Calculated properties

Q: What does Boltzmann equation in r2SCAN+rVV10, with Si's mass set to 72.6 give for Er2SiBr2 [P-3m1] (temperature: 300, mass of: Si, mass: 72.6) (remark: without scattering by electrons)?
A: The mean lattice thermal conductivity at 300 K by the Boltzmann equation in r2SCAN, with one element's mass changed is 5.71 W/(m K), the lattice thermal conductivity in its best direction at 300 K by the Boltzmann equation in r2SCAN, with one element's mass changed is 8.15 W/(m K), the lattice thermal conductivity in its worst direction at 300 K by the Boltzmann equation in r2SCAN, with one element's mass changed is 0.82 W/(m K), the ratio of the best direction's lattice thermal conductivity to the worst's at 300 K by the Boltzmann equation in r2SCAN, with one element's mass changed is 9.92, the mean lattice thermal conductivity with one isotope of each element at 300 K by the Boltzmann equation in r2SCAN, with one element's mass changed is 5.80 W/(m K) and the lattice thermal conductivity along a at 300 K by the Boltzmann equation in r2SCAN, with one element's mass changed is 8.15 W/(m K).

Task: estimate the r²SCAN result for Cr1 Mn2 O6 Sb1 [R3] (remark: the magnetic order is undecided).
Answer: magnetic moment 0.0 μB/atom

Q: What does r2SCAN+rVV10 give for Ba1 F4 Zn1 [Cmc2₁] (remark: without LO-TO splitting)?
A: The highest zone-center phonon is 499 cm-1.

Q: What does r²SCAN give for As1 Nb1 [Pnma]?
A: The resistivity at 300 K of a square wire 8 nm wide in r2SCAN, with any correction for spin-orbit coupling is 66.3 μΩ cm, the Drude lifetime of the electrons at 300 K is 10.5 fs, the phonon-limited resistivity at 77 K by Ziman's formula in r2SCAN, with any correction for spin-orbit coupling is 8.40 μΩ cm, the plasma energy in r2SCAN is 2.88 eV, the rise of the phonon-limited resistivity with temperature at 300 K in r2SCAN, with any correction for spin-orbit coupling is 0.366 % per K and the ratio of the highest to the lowest resistivity by direction in r2SCAN, with any correction for spin-orbit coupling is 1.60.

Q: What does r²SCAN give for Cu3Au-type MnPt₃?
A: The volume is 15 Å³/atom.
As measured, it has a volume of 14.83 Å³/atom (diffraction).

Task: estimate the r2SCAN+rVV10 result for the (01-15) Pb3 Te4 surface [R-3m].
Answer: surface energy 0.3 J/m2

Q: What does r2SCAN+rVV10 give for In2 Se4 Te1 [I4/m]?
A: The density is 5.59 g/cm³, the energy above competing phases is -4 meV/atom and the cohesive energy is 3.13 eV/atom.

Q: What does Boltzmann equation in the hybrid HSE06 give for tetragonal perovskite PbVO₃ (temperature: 300)?
A: The mean width of the phonons, as a share of their frequency, at 300 K by the Boltzmann equation in HSE06 is 1.91 % and the share of the lattice thermal conductivity that is tunnelling between modes at 300 K by the Boltzmann equation in HSE06 is 1.57 %.

Task: estimate the a fit to the RPA's screening (on r2SCAN's bands) result for double perovskite La₂MgTiO₆.
Answer: inverse range of the screening 1.45 Å⁻¹

Task: estimate the r²SCAN result for C1 P1 V3 [Cmcm].
Answer: shear modulus 127 GPa and Young's modulus 323 GPa

Task: estimate the r²SCAN result for Hf1 Mn2 [P6₃/mmc].
Answer: formation energy -0.2 eV/atom
As measured, Hf1 Mn2 (P63/mmc) has a formation enthalpy of -60.9 kJ/mol (powder, high-temperature direct synthesis calorimetry).

Task: estimate the r2SCAN+rVV10 result for the (30-1) surface of LaSc3Te6 [P21/m].
Answer: surface energy 0.5 J/m2

Task: estimate the Boltzmann equation in r2SCAN+U result for Ag2 Mn1 O4 Zn1 [P2/m] (remark: without scattering by spins).
Answer: ratio of the best direction's lattice thermal conductivity to the worst's at 300 K by the Boltzmann equation in r2SCAN+U 2.75, lattice thermal conductivity in its worst direction at 300 K by the Boltzmann equation in r2SCAN+U 7.31 W/(m K) and mean lattice thermal conductivity in r2SCAN+U at 300 K 13.67 W/(m K)

Q: What does r2SCAN+U+rVV10 give for the (100) spinel Ni₂GeO₄ surface?
A: The surface energy is 1.9 J/m2.

Q: What does r2SCAN+rVV10 give for Al2 Ge1 Te1 [I-42d]?
A: The lattice thermal conductivity in its best direction at 300 K by the Boltzmann equation in r2SCAN is 24.13 W/(m K).

Task: estimate the Boltzmann equation in r2SCAN, with Ca's mass set to 87.6 result for tetragonal CaWO₄ (temperature: 300, mass of: Ca, mass: 87.6).
Answer: mean lattice thermal conductivity at 300 K by the Boltzmann equation in r2SCAN, with one element's mass changed 2.81 W/(m K), lattice thermal conductivity in its best direction at 300 K by the Boltzmann equation in r2SCAN, with one element's mass changed 2.86 W/(m K), lattice thermal conductivity in its worst direction at 300 K by the Boltzmann equation in r2SCAN, with one element's mass changed 2.72 W/(m K), ratio of the best direction's lattice thermal conductivity to the worst's at 300 K by the Boltzmann equation in r2SCAN, with one element's mass changed 1.05, mean lattice thermal conductivity with one isotope of each element at 300 K by the Boltzmann equation in r2SCAN, with one element's mass changed 2.82 W/(m K) and mean width of the phonons, as a share of their frequency, at 300 K by the Boltzmann equation in r2SCAN, with one element's mass changed 2.67 %

Q: What does r2SCAN+rVV10 give for Ge1 Ni1 Ta1 [Pnma]?
A: The magnetic moment is 0.0 μB/atom.

Q: What does a photodiode's simulation (drift-diffusion, with HSE06's gap and AMSET on r2SCAN's bands) give for tetragonal SrWO₄?
A: The photodiode bandwidth is 0.23 GHz, the bandwidth-efficiency product is 0.23 GHz, the saturation current density is 20.7 A/cm² and the quantum efficiency at 193 nm is 100 %.

Q: What does r2SCAN, from the optical spectrum give for Hf2Zn3 [I4/mmm]?
A: The plasma energy of the free electrons is 4.77 eV.

Q: What does Boltzmann equation in r2SCAN, with Cs's mass set to 39 give for Cs1 Ho1 Te3 Zn1 [Cmcm] (temperature: 300, mass of: Cs, mass: 39.0)?
A: The share of the lattice thermal conductivity that is tunnelling between modes at 300 K by the Boltzmann equation in r2SCAN, with one element's mass changed is 6.60 %, the share of the heat-carrying phonons' scattering that is by four-phonon collisions at 300 K by the Boltzmann equation in r2SCAN, with one element's mass changed is 10.9 %, the free path beyond which half of the heat is carried at 300 K by the Boltzmann equation in r2SCAN, with one element's mass changed is 16.9 nm, the lattice thermal conductivity along a at 300 K by the Boltzmann equation in r2SCAN, with one element's mass changed is 1.97 W/(m K), the lattice thermal conductivity along b at 300 K by the Boltzmann equation in r2SCAN, with one element's mass changed is 0.36 W/(m K) and the lattice thermal conductivity along c at 300 K by the Boltzmann equation in r2SCAN, with one element's mass changed is 1.40 W/(m K).

Q: What does HSE06 give for Ba4 Bi1 O1 Sb1 [I4mm]?
A: The calculated band gap is 1.1 eV.

Task: estimate the r2SCAN+U result for Ni7 O21 Sr9 [R-3c].
Answer: volume 13 Å³/atom

Q: What does HSE06 give for Ag1 O2 Sc1 [P6₃/mmc]?
A: The calculated least direct gap is 4.24 eV and the calculated band gap with spin-orbit coupling is 3.53 eV.
In experiments on Ag1 O2 Sc1 (R-3m), the optical gap is 3.8 eV (powder, diffuse reflectance).

Q: What does HSE06 give for Cd1 O5 Zn4 [P3m1]?
A: The lattice thermal conductivity in its best direction at 300 K by the Boltzmann equation in HSE06 is 19.19 W/(m K).

Task: estimate the PBEsol result for Cd1 Mg1 P4 Sn2 [I-4] (temperature: 300).
Answer: lattice thermal conductivity in its best direction at 300 K by the Boltzmann equation in PBEsol 12.72 W/(m K), mean lattice thermal conductivity with one isotope of each element at 300 K by the Boltzmann equation in PBEsol 13.32 W/(m K), share of the heat-carrying phonons' scattering that is by four-phonon collisions at 300 K by the Boltzmann equation in PBEsol 16.5 %, free path beyond which half of the heat is carried at 300 K by the Boltzmann equation in PBEsol 297.9 nm, lattice thermal conductivity along a at 300 K by the Boltzmann equation in PBEsol 12.72 W/(m K) and lattice thermal conductivity along b at 300 K by the Boltzmann equation in PBEsol 12.72 W/(m K)

Task: estimate the r2SCAN+rVV10 result for Bi1 Ca1 In2 [P4/mmm].
Answer: calculated band gap 0.0 eV

Q: What does r²SCAN give for Ga2 Mo1 O6 [P4₂/mnm]?
A: The volume is 10 Å³/atom.

Task: estimate the AMSET without the carriers' screening of phonons (r2SCAN's bands fitted to HSE06's, with spin-orbit coupling) result for Cd4 Cs1 P3 [P4/mmm].
Answer: Seebeck coefficient with 10¹⁹ electrons per cm³ at 900 K by AMSET -385 μV/K, rate at which polar phonons scatter electrons in the pure crystal at 900 K 248.5 per ps, share of polar phonons in the pure crystal's scattering of electrons at 900 K 91 % and conductivity with 10¹⁹ electrons per cm³ at 900 K by AMSET 30 S/cm

Task: estimate the r²SCAN result for Mg1 N5 Zr4 [C2/m].
Answer: density 6.47 g/cm³, energy above competing phases 29 meV/atom, cohesive energy 6.65 eV/atom and states at Fermi level 0.25 per eV per atom

Task: estimate the MPB, on r2SCAN result for cubic Ag₂WO₄ (gap: own).
Answer: shortest wavelength at which a waveguide's dispersion is anomalous 748 nm

Task: estimate the r²SCAN result for SrZn2O3 [Pmn21].
Answer: volume 14 Å³/atom

Task: estimate the r²SCAN result for Ag2 Al2 S3 Te1 [C2].
Answer: magnetic moment 0.0 μB/atom